Computed values

RbI (rubidium iodide), 2D sheet / DFT (PBE) (remark: doubtful: it includes the strain energy of another functional's geometry) / E_form: -1.5 eV atom⁻¹
rhombohedral Sb2Te3 (antimony(III) telluride) [R-3m, No. 166], -1.5% biaxial strain in the (0001) plane / PET-MAD-S 1.6+D3(BJ) (machine-learned potential) / atomic volume: 32 Å3/atom; vs lab value: unstrained Sb2Te3 (R-3m): volume = 31.97 Å³/atom (302 K, diffraction)